DFT results

When SrAu2GeS4 in I222 is calculated with DFT-PBE, the hole mass in the heaviest direction is 2.25 mₑ, the density-of-states mass of the holes is 0.87 mₑ, the holes' distance to the next band at their edge is 0.75 eV and the holes' least distance to the next band, among the states near their edge is 0.67 eV. When KRbP3 in Fmmm is calculated with DFT (r2SCAN), the hole mass in the heaviest direction is 1.652 mₑ, the holes' distance to the next band at their edge is 0.92 eV and the complexity factor of the electrons is 1.8. When alpha-SnSe in Pnma is calculated with r2SCAN+rVV10, the hole mass in the heaviest direction is 0.93 mₑ, the holes' distance to the next band at their edge is 0.51 eV, the electrons' least distance to the next band, among the states near their edge is 0.64 eV, the holes' least distance to the next band, among the states near their edge is 0.00 eV and the greatest mass of either carrier in any direction is 0.93 mₑ. Measurements on SnSe (Pnma) find a hole mass of 0.35 m_e (photoemission). When caesium tin bromide in R-3c is calculated with r2SCAN+rVV10, the hole mass in the heaviest direction is 0.09 mₑ, the holes' distance to the next band at their edge is 2.87 eV, the electrons' least distance to the next band, among the states near their edge is 0.00 eV, the holes' least distance to the next band, among the states near their edge is 2.76 eV and the greatest mass of either carrier in any direction is 0.33 mₑ. We ran a calculation of effective masses (r2SCAN on HSE06's structure, without spin-orbit coupling) on CdSnTeO6 in P312 and found that its hole mass in the heaviest direction is 2.42 mₑ, its holes' distance to the next band at their edge is 0.11 eV and its holes' least distance to the next band, among the states near their edge is 0.00 eV. When CdNaKO2 in C2/c is calculated with DFT (r2SCAN), the hole mass in the heaviest direction is 4.52 mₑ, the holes' distance to the next band at their edge is 0.22 eV, the electrons' least distance to the next band, among the states near their edge is 3.36 eV, the holes' least distance to the next band, among the states near their edge is 0.14 eV, the distance from the electrons' edge to the other spin's is 0.00 eV and the distance from the holes' edge to the other spin's is 0.00 eV. When GeSb2O6 in P312 is calculated with DFT (r2SCAN), the hole mass in the heaviest direction is 0.66 mₑ, the holes' distance to the next band at their edge is 2.24 eV, the electrons' least distance to the next band, among the states near their edge is 1.58 eV and the holes' least distance to the next band, among the states near their edge is 2.05 eV. When Lu2GeS4 in C2/m is calculated with r2SCAN+rVV10, the hole mass in the heaviest direction is 1.88 mₑ, the holes' distance to the next band at their edge is 0.99 eV, the electrons' least distance to the next band, among the states near their edge is 0.45 eV and the least vertical distance from the holes' band to the next, near its edge is 0.83 eV. When Nb2IrAg3S6 in R-3m is calculated with r2SCAN+rVV10 (remark: or more), the hole mass in the heaviest direction is 50 mₑ. When ScMgAgCl6 in P312 is calculated with r2SCAN+rVV10, the hole mass in the heaviest direction is 3.02 mₑ, the density-of-states mass of the holes is 9.39 mₑ, the holes' distance to the next band at their edge is 0.00 eV and the holes' least distance to the next band, among the states near their edge is 0.00 eV. When Tl2HfCl6 in Fm-3m is calculated with r2SCAN+rVV10, the hole mass in the heaviest direction is 1.52 mₑ, the holes' distance to the next band at their edge is 0.02 eV, the electrons' least distance to the next band, among the states near their edge is 0.00 eV, the holes' least distance to the next band, among the states near their edge is 0.00 eV, the mean mass of the heavier carrier is 2.13 mₑ and the ratio of the heavier carrier's mean mass to the lighter one's is 1.40. When zinc antimonate in P-31m is calculated with DFT (r2SCAN), the hole mass in the heaviest direction is 11.56 mₑ, the holes' distance to the next band at their edge is 0.57 eV, the least vertical distance from the electrons' band to the next, near its edge is 3.97 eV and the holes' least distance to the next band, among the states near their edge is 0.18 eV.